Crystal & Space group & System & Method & Remark & Result & experimental value \\
\hline
strontium gallium aluminum selenide SrGaAlSe₄ & #125 & (101) surface plane, 4.8 Å film & DFT-PBEsol & - & calculated electronic band gap 2.29 eV & - \\
Zr₃Ir₂PdAl₃ intermetallic & - & slab model of the (101̄0) surface, about 12 Å thick (on the ordered crystal's own axes), with Hf for the outermost Zr & DFT (LDA) & - & DOS near E_F (about ±0.2 eV) 0.652 states/eV per atom & - \\
Mg2Pb2SnS5 & R-3m & - & DFT-r2SCAN & doubtful: it includes the strain energy of another functional's geometry & heat of formation -0.95 eV atom⁻¹ & - \\
NbMo4 & I4/m & (100) surface, 7.1 Å film & r2SCAN+rVV10 & - & surface formation energy 3.60 J/m2 & - \\
Cu2GeS3 & Cmc21 & (100) surface, 11.0 Å film & HISS & - & ionization energy 6.11 eV & - \\
Ga5AlPSb5 & P1 & Se substituting for Sb (site 5 of 5), 1 in 10 & r2SCAN+SOC & doubtful: it includes the strain energy of another functional's geometry & energy of substitution -0.32 eV & - \\
strontium trisulfide(100) surface & #41 & 13.5 Å film & HISS & doubtful: it includes the strain energy of another functional's geometry & surface formation energy 0.30 J/m2 & - \\
Pt₃Sn₄ intermetallic & #12 & (001) surface plane, 5.4 Å film & mBEEF & doubtful: it includes the strain energy of another functional's geometry & surface formation energy 0.73 J/m2 & - \\
MnFe₄Ni₅ intermetallic & #83 & - & BLYP & - & calculated electronic band gap 0.00 eV & - \\
platinum bismuth telluride Pt₂Bi₃Te & #147 & Pd_Pt defect (next to 6 Bi), 1 in 12 & DFT-r2SCAN & doubtful & DOS near E_F (about ±0.4 eV) 0.437 states/eV per atom & - \\
D022 titanium trialuminide & - & Ag_Ti defect, 1 in 16 & DFT-r2SCAN & - & energy of substitution 2.17 eV & - \\
chalcopyrite copper aluminium disulphide & - & Mo_Cu defect, 1 in 8 & DFT-HSE06 & - & calculated largest gap near E_F 1.630 eV; calculated HOMO-LUMO energy gap ΔE_HL 1.630 eV; total magnetic moment per cell 5 Bohr magnetons; largest on-site spin moment 3.098 Bohr magnetons & undoped CuAlS2 (I-42d): band gap 3.5 eV (optical absorption and thermoreflectance) \\
CoCu₂ intermetallic & #187 & - & DFT-r2SCAN & - & mean atomic volume 11.3 A^3/atom & - \\
Sc₂S₂Te(010) surface & #71 & 7.6 Å film & DFT-r2SCAN & - & calculated E_g^dir 1.631 eV & - \\
La2RuFeSi4 & Amm2 & (010) surface, 6.3 Å film & DFT-HSE06 & - & DOS near E_F (about ±0.2 eV) 0.382 states/eV per atom; spin polarization around the Fermi energy 3.25 %; largest on-site spin moment 2.758 Bohr magnetons & - \\
WTiO4 & Pmc21 & N substituting for O (next to 2 W), 1 in 16 & PBEsol+DMFT & - & highest long-lived on-site d-electron moment in the paramagnetic (PM) phase 0.065 Bohr magnetons; largest instantaneous d-shell magnetic moment 1.231 Bohr magnetons & - \\
SnGe₂Si₄ & #8 & Ga_Sn defect (next to 4 Si), 1 in 6 & DFT-r2SCAN & - & unit-cell parameter a 6.895 angstrom; b lattice parameter 3.984 angstrom; lattice constant c 23.04 angstrom; mean dopant-site bond length (CN = 4) 2.388 angstrom; relative variation of the volume per atom -1.286 % & - \\
In₃PAsSb & #25 & - & r2SCAN0 & - & calculated largest gap near E_F 1.037 eV; calculated HOMO-LUMO energy gap ΔE_HL 1.037 eV & - \\
Sr3FeN3 & P63/m & Bi substituting for Sr, 1 in 12 & MACE-MPA-0 (machine-learned potential) & - & energy of substitution 1.93 eV & - \\
Cu3Au-type Pt₃In(311) surface & - & 3.6 Å film & DFT-r2SCAN & - & DOS near E_F (about ±0.2 eV) 0.663 states/eV per atom & - \\
Fe7Ir & I4/mmm & neutral Fe vacancy (site 1 of 3), 32-atom cell, Fe-rich & MS-B86bl & doubtful: it includes the strain energy of another functional's geometry & formation energy 2.04 eV & - \\
BaSrCa₂Zn₂N₄ & #38 & - & SevenNet-0 (machine-learned potential) & - & mean atomic volume 19.1 A^3/atom & - \\
TiCo2Se3 & P21/m & - & r2SCAN+rVV10 & - & average interlayer spacing 6.288 angstrom & - \\
Nb₂Cu intermetallic & - & slab model of the (001) surface, about 9 Å thick, with V for the outermost Nb & DFT-PBEsol & - & net magnetic moment μ 0.49 μB/atom & - \\